The neutral iridium vacancy in post-perovskite calcium iridate (vs. pure elements, 30 atoms/cell) was studied in SCAN (remark: doubtful: it includes the strain energy of another functional's geometry), where its formation energy equals 2.57 eV. La₂AlGaO₆ (R-3, #148) was studied in PBEsol, where its mean electron effective mass equals 1.40 m_e. A silicon dopant on a phosphorus site in monoclinic caesium dihydrogen phosphate (P2₁/m, #11) (site fraction 1/4) was studied in r2SCAN, where its substitution energy equals 1.01 eV. KRbSn₂O₃ (R-3m, #166) was studied in revPBE, where its hole mass (harmonic mean over directions) equals 0.261 m_e. The (001) surface of YP (Fm-3m) (16.8 Å film) was studied in LDA, where its calculated band gap equals 0.00 eV. When bulk YP (Fm-3m) is measured, the band gap is 1.0 eV. Within PBE, a neutral Ge-on-Te antisite (next to 3 Ge and 3 Sb) in a sheet of GeSb2SeTe3 (28-atom cell) is found to have a height between the outermost atoms of 10.78 Å, a mean outward shift of the defect site's first shell of neighbours of -0.187 Å and a largest shift of a host atom of 0.247 Å. a (11-20)-oriented AuCuSn₂ surface (P-3m1, #164) (4.3 Å thick film) was studied in LDA (remark: doubtful: it includes the strain energy of another functional's geometry), where its surface energy equals 1.04 J/m2. Within PBE+D3(BJ), a (11-20)-oriented ilmenite-type potassium metaantimonate surface (5.5 Å thick film) is found to have an ionization energy of 5.92 eV. a (110)-oriented orthorhombic nickel monogermanide surface (8.7 Å thick film) was studied in LDA, where its work function equals 4.58 eV. Within revTPSS, Si₂CGe (P3m1, #156) is found to have a density of states within about 0.4 eV of the Fermi level of 0.219 states/eV per atom. An ultrathin sheet of Sn₂PtS₄Se₂ (C2/m, #12) (2-layer stack) was studied in PBE+D3(BJ), where its ionization energy equals 5.97 eV. theta-aluminum(III) oxide was studied in PBE+D3 (remark: doubtful: it includes the strain energy of another functional's geometry), where its formation energy equals -3.09 eV/atom. When Al2O3 (α, R-3c) is measured, the formation enthalpy is -1669.8 kJ/mol (298 K). Within revPBE, a (100)-oriented PdPtSi₂ surface (Pmn2₁, #31) (5.4 Å thick film) is found to have a density of states within about 0.2 eV of the Fermi level of 0.416 states/eV per atom. Within LDA, an aluminum dopant on a silicon site (site 1 of 5) in GeSi₅C₅Sn (P3m1, #156) (site fraction 1/20) (remark: doubtful: it includes the strain energy of another functional's geometry) is found to have a substitution energy of -0.34 eV. Within LDA, In2CO (P-6m2) is found to have a volume of 15.1 Å³/atom. Within WC, the (111) surface of AuCu3-type ScIn3 (Pm-3m) (5.1 Å film) is found to have a work function of 3.57 eV. delafossite CuAlO2 (R-3m) was studied in r²SCAN+rVV10, where its calculated widest gap near the Fermi level equals 2.230 eV and its calculated gap between filled and empty levels equals 2.230 eV. a (010)-oriented TaWO₄ surface (Cmmm, #65) (14.1 Å thick film) was studied in r2SCAN, where its work function equals 4.91 eV. The neutral indium vacancy in ordered In₀.₂Al₀.₈N (R3m, #160) (vs. pure elements, 40 atoms/cell) was studied in PBEsol (remark: doubtful), where its formation energy equals 5.39 eV. A nitrogen dopant on an oxygen site (4-fold site) in ordered Sn₀.₅Si₀.₅O₂ (Cmmm, #65) (site fraction 1/16) was studied in PBEsol, where its net spin moment of the cell equals 0.999 μB. Within PET-OMat-S (machine-learned potential), SiC (P63/mmc) is found to have a volume of 8.5 Å³/atom. When SiC (R3m) is measured, the volume is 10.34 Å³/atom (diffraction). SnGeSi₂O₈ (Pmmm, #47) was studied in PBEsol, where its calculated band gap equals 2.30 eV. Re substituting for Mo (next to 5 S and 1 Se) in WMoS3Se (Cm) (1 in 4) was studied in GFN1-xTB (tight binding) (remark: doubtful: it relaxed to a cell whose proportions differ from the given one's by over 8%), where its calculated widest gap near the Fermi level equals 0.312 eV and its calculated gap between filled and empty levels equals 0.000 eV. a (001)-oriented vanadium disilicide surface (Fddd, #70) (12.5 Å thick film) was studied in PBEsol, where its work function equals 4.26 eV. In the lab, VSi2 (P6222) shows a work function of 3.2 eV (298 K). Within PW91, ruthenium monosilicide (R-3m, #166) is found to have a density of states within about 0.4 eV of the Fermi level of 0.168 states/eV per atom. Within PBEsol, Mn₃SeTe₂ (P-3m1, #164) is found to have a lattice constant a of 3.864 Å and a lattice constant c of 9.489 Å. Within PET-OMat-S+D3(BJ) (machine-learned potential), a neutral P vacancy (site 5 of 5) in Ga3Al3P5As (P3m1) (36-atom cell, from the pure elements) is found to have a formation energy of 3.34 eV. A bismuth dopant on a niobium site in NbWO₄ (P-6m2, #187) (site fraction 1/4) was studied in PBE+D3(BJ), where its density of states within about 0.4 eV of the Fermi level equals 0.071 states/eV per atom. Within PBE, a (010)-oriented indium(II) sulfide surface (Pnnm, #58) (5.3 Å thick film) is found to have a surface energy of 0.64 J/m2. Neutral antisite zinc on the indium sublattice in ScZnInO₄ (R3m, #160) (supercell of 28 atoms) was studied in PBEsol, where its net spin moment of the cell equals 0.950 μB and its largest spin moment on one atom equals 0.104 μB. a (111)-oriented AuCu3-type LuGa₃ surface (9.6 Å thick film) was studied in LDA (remark: doubtful), where its density of states within about 0.2 eV of the Fermi level equals 0.442 states/eV per atom. Within PBE, a (001)-oriented fcc cobalt metal surface (10.4 Å thick film) (remark: doubtful: it includes the strain energy of another functional's geometry) is found to have a surface energy of 2.48 J/m2. Experiment gives Co (Fm-3m) a mean surface energy of 1.95 J/m² (solid-vapour, near melting point).